Benchmark for SrFCl (P4/nmm)

Lattice constant c. Calculations give 6.807 Å with LDA. Experiment gives 6.966 Å (PbFCl type) and 6.958 Å.

C44. Calculations give 22.14 GPa with SevenNet-l3i5 (machine-learned potential), 25.09 GPa with revPBE+D3(BJ) and 32.22 GPa with LDA. Experiment gives 28.7 GPa (ultrasonic and Brillouin scattering).